compound	symmetry	system	theory	remark	result	measured
CoNi₇Si₂Ge₂	Pm	-	SG4	-	density of states N(E) averaged over approximately E_F ± 0.4 eV 0.462 states/eV per atom	-
ErLi₂Au₃	P4/mmm	fixed LaLi₂Au₃ cell	DFT (LDA)	-	density of states N(E) averaged over approximately E_F ± 0.2 eV 2.846 states/eV per atom; DOS spin polarization near E_F -89.93 %; largest local spin magnetic moment μ_spin 2.381 Bohr magnetons	-
Y₄Sc₃	I4/mmm	-	PET-OMat-S (machine-learned potential)	-	elastic stiffness coefficient c44 26.74 GPa; Poisson's ratio (Voigt–Reuss–Hill average) 0.316; polycrystalline longitudinal sound velocity 3.945 km s⁻¹; transverse sound velocity v_t of the polycrystalline aggregate 2.047 km s⁻¹; Debye temperature from elastic wave velocities 222.1 K	-
HfZrV₂C₂N₂	C2/m	-	DFT (r2SCAN)	-	density of states N(E) averaged over approximately E_F ± 0.4 eV 0.506 states/eV per atom; DOS spin polarization near E_F 55.39 %; largest local spin magnetic moment μ_spin 1.760 Bohr magnetons	-
MgSn2As2	R-3m	-	PET-MAD-S 1.6 (machine-learned potential)	-	elastic stiffness coefficient c44 27.09 GPa; Poisson's ratio (Voigt–Reuss–Hill average) 0.249; polycrystalline longitudinal sound velocity 3.735 km s⁻¹; transverse sound velocity v_t of the polycrystalline aggregate 2.160 km s⁻¹; Debye temperature from elastic wave velocities 246.8 K	-
VNO2F6	C2/m	-	SevenNet-l3i5+D3(BJ) (machine-learned potential)	doubtful: it relaxed to a cell whose proportions differ from the given one's by over 8%	frequency of the lowest Γ-point optical mode (negative values denote imaginary frequencies) 32.12 cm^-1	-
C₂H₆Cd	P2₁/c	under an applied pressure of 4 GPa	HSE06+D3(BJ)	-	volume 8.2 Å³/atom	C2H6Cd (P21/c) at ambient pressure: volume 11.16 Å³/atom (150 K, diffraction)
NaCdPS₄	I-4	-	DFT (PBEsol)	-	volume 26.1 Å³/atom	-
PbB₂Te₄	I422	-	DFT (PBEsol)	-	Debye temperature from elastic wave velocities 197.7 K	-
YV₂Fe₁₀	Immm	-	DFT (PBE)	-	volume 12.9 Å³/atom	-
Ba3Ni2O5	Cmmm	-	DFT (r2SCAN)	-	volume 16.0 Å³/atom	-
CFN	Imm2	at 3 GPa	rSCAN	-	electron effective mass m* 0.77 m_0	-
cubic Laves phase YNi₂	-	-	DFT (LDA)	-	density of states N(E) averaged over approximately E_F ± 0.2 eV 0.481 states/eV per atom	-
Au2In3Sb2	Fmm2	-	DFT (r2SCAN)	doubtful: it relaxed to a cell whose proportions differ from the given one's by over 8%	volume 24.1 Å³/atom	-
InAl₄NSb₄	R3m	-	PET-OMat-S (machine-learned potential)	-	ΔE_f 0.02 eV atom⁻¹	-
Mg₄YSe₅	I4/mmm	-	DFT (PBEsol)	-	volume 21.2 Å³/atom	-
La₄GeSi₃	Pmm2	ε_biax = +0.75% in the (001) plane	PET-MAD-S 1.6 (machine-learned potential)	-	volume 26.1 Å³/atom	-
GaAlBSb3	Cm	-	hybrid DFT (HSE06)	-	theoretical minimum direct band gap 1.013 eV; orientationally averaged effective hole mass (harmonic average) 0.149 m_0	-
Pt2In3	P-3m1	-1% uniaxial strain along [11-20]	DFT (r2SCAN)	-	volume 20.1 Å³/atom	-
Sc2PSe	Pmmn	+1.5% biaxial strain in the (001) plane	DFT (PBEsol)	-	volume 19.3 Å³/atom	-
Zr₆NiSn₂	P-62m	-	DFT (r2SCAN)	-	density 7.231 g/cm³; avg. NN distance r_NN 2.837 angstrom; a 7.939 angstrom; cell length c 3.549 angstrom; ⟨d⟩ from the Sn site to its 9 NNs 3.029 angstrom	-
RuPtP	F-43m	-	PET-OMat-S (machine-learned potential)	-	polycrystalline shear modulus in the Voigt-Reuss-Hill approximation 88.40 GPa; Hill-averaged Young's modulus 234.9 GPa; elastic stiffness coefficient c11 491.6 GPa; elastic stiffness coefficient c12 96.59 GPa; elastic stiffness coefficient c44 48.08 GPa; Poisson's ratio (Voigt–Reuss–Hill average) 0.329	-
Ba₂Mg₄Ni₂ZnCd	P4mm	fixed Ba₂Mg₄Au₂ZnCd cell	DFT (r2SCAN)	-	avg. NN distance r_NN 2.868 angstrom; ⟨d⟩ from the Ni site to its 5 NNs 2.754 angstrom	-
HfSn₂Se₆	R-3	ε_biax = -1% in the (0001) plane	rev-vdW-DF2	-	volume 26.0 Å³/atom	-
RhCu7	P2/m	-	DFT (r2SCAN)	-	density of states N(E) averaged over approximately E_F ± 0.2 eV 0.475 states/eV per atom	-
ZrW₂NbC₄	C2/m	ε_biax = +1.6% in the (001) plane	PET-OMat-S (machine-learned potential)	-	volume 11.5 Å³/atom	-
Au₉Li	Pmmm	-	optPBE-vdW	-	ΔE_f -0.12 eV atom⁻¹	-
ZnP₂	R3m	+1% biaxial strain in (11-20), no Poisson relaxation	hybrid DFT (HSE06)	-	theoretical energy band gap 0.00 eV	unstrained ZnP2 (black modification (type 2)): band gap 1.6 eV (single crystal, 2 K, from C exciton series, E parallel to c)
Zn₄SeSTe₂	I-4	-	SevenNet-l3i5 (machine-learned potential)	-	volume 25.5 Å³/atom	-
Sc₂SnN₃	P-3m1	-	RPA@r²SCAN	-	ΔE_f -1.12 eV atom⁻¹	-
SiP2O6F2	P-3	-	MS2	-	theoretical energy band gap 7.21 eV	-
Cr₃Fe₅	Cmmm	-	DFT (PBEsol)	doubtful	volume 10.5 Å³/atom	-